First-principles data

Cd$_2$F$_9$K$_3$Li [P$\bar{3}$m1, no. 164] by r2SCAN => V/N 14.9 Å^3/atom
BrFINp [R3m, no. 160] by r2SCAN+rVV10 => V/N 28.0 Å^3/atom
AgHf$_4$N$_3$ [R$\bar{3}$m, no. 166] by r2SCAN => V/N 13.8 Å^3/atom
F$_{12}$Ni$_3$Rb$_2$Rh [R$\bar{3}$m, no. 166] by r2SCAN+U => V/N 14.9 Å^3/atom
GaIn$_2$Y$_6$ [P$\bar{6}$2m, no. 189] by r2SCAN => V/N 28.7 Å^3/atom
CuFeIrO$_6$ [P$\bar{3}$1c, no. 163] by r2SCAN+U => V/N 10.2 Å^3/atom
Mg5Rh6Zn [Immm] by r2SCAN => V/N 14.5 Å^3/atom
Al$_5$Pd$_{13}$ [C2/m, no. 12] by r2SCAN => V/N 14.4 Å^3/atom
AlBiSe [P2$_1$/m, no. 11] by r2SCAN+rVV10 => V/N 29.9 Å^3/atom
FeO$_4$P [Pbca, no. 61] by r2SCAN+U => V/N 15.9 Å^3/atom [measured: volume = 15.67 Å³/atom (295 K, diffraction)]
P$_2$SbTe$_3$Y$_6$ [C2/m, no. 12] by r2SCAN+rVV10 => V/N 26.9 Å^3/atom
K$_4$S$_8$U$_3$Y [R$\bar{3}$m, no. 166] by r2SCAN+rVV10 => V/N 26.5 Å^3/atom
InRuNi2B [P4/mmm] by r2SCAN => V/N 12.4 Å^3/atom
Al$_3$Hf$_{12}$Sn [P4/mmm, no. 123] by r2SCAN => V/N 20.5 Å^3/atom
PdSe$_2$ [Pnnm, no. 58] by r2SCAN => V/N 20.8 Å^3/atom [measured: PdSe2 (Pbca): volume = 21.20 Å³/atom (diffraction)]
AuCu$_6$Ga [P$\bar{6}$m2, no. 187] by r2SCAN => V/N 12.6 Å^3/atom